{"formula": "KAgSb (potassium silver antimonide)", "sg": "No. 194", "xc": "GGA-PBEsol", "cell volume per atom [Å³ per atom]": 31.9}
{"formula": "Nb2Ni3Ge", "sg": "P63/mmc", "xc": "r²SCAN", "cell volume per atom [Å³ per atom]": 13.3}
{"formula": "Lu2CI2", "sg": "No. 164", "xc": "r²SCAN+rVV10", "cell volume per atom [Å³ per atom]": 25.2}
{"formula": "CaZn2N2 (calcium zinc nitride)", "sg": "No. 164", "xc": "HSE", "cell volume per atom [Å³ per atom]": 12.3}
{"formula": "rosiaite-type PbSb2O6", "measured": "volume 14.54 Å³/atom (diffraction)", "xc": "r²SCAN", "cell volume per atom [Å³ per atom]": 14.7}
{"formula": "RhAs2 (rhodium arsenide)", "sg": "No. 14", "xc": "r²SCAN", "cell volume per atom [Å³ per atom]": 17.5}
{"formula": "SiP", "sg": "Fm-3m", "measured": "SiP (Cmc21): volume 20.64 Å³/atom (293 K, diffraction)", "xc": "GGA-PBEsol", "cell volume per atom [Å³ per atom]": 15.0}
{"formula": "FeB-type LaSi", "sg": "Pnma", "measured": "volume 25.16 Å³/atom (diffraction)", "xc": "r²SCAN", "cell volume per atom [Å³ per atom]": 25.9}